Calculated properties

| crystal | space group | theory | remark | formation energy from the elements [eV per atom] | observed |
|---|---|---|---|---|---|
| rock-salt ZnTe | Fm-3m | r2SCAN | - | -0.23 | ZnTe (F-43m): formation enthalpy = -28.1 kcal/mol (298 K) |
| rhombohedral ZrHfC | R3m, rhombohedral | LDA | - | -0.73 | - |
| tetragonal LaCo2B2 | I4/mmm, tetragonal | optB88-vdW | - | -0.52 | - |
| trigonal AgNiSn2 | P-3m1, trigonal | PBE | - | -0.11 | - |
| WMoN | R3m | PET-OMat-S (machine-learned potential) | - | -0.23 | - |
| hexagonal Zr2MoN | P6_3/mmc, hexagonal | PET-MAD-S 1.6 (machine-learned potential) | - | -0.76 | - |
| 3R-CaSi2 | - | r2SCAN | - | -0.43 | CaSi2 (6-layer polytype, R-3m): formation enthalpy = -113.4 kJ/mol (powder, 298 K, Knudsen effusion mass spectrometry and microbalance) |
| AlB2-type HfB2 | - | PBEsol | - | -1.09 | formation enthalpy = -80 kcal/mol (298 K) |
| rhombohedral Ca3Ga3SnGe2H3 | R3, rhombohedral | LDA | - | -0.52 | - |
| trigonal ZnSiN2 | P3m1, trigonal | PET-OMAD-S+D3(BJ) (machine-learned potential) | - | -0.69 | - |
| B2 ScPt | Pm-3m | PET-OMat-S (machine-learned potential) | - | -1.21 | formation enthalpy = -209.6 kJ/mol |
| rhombohedral Mg3In2 | R-3m, rhombohedral | PBE | doubtful: it includes the strain energy of another functional's geometry | -0.01 | - |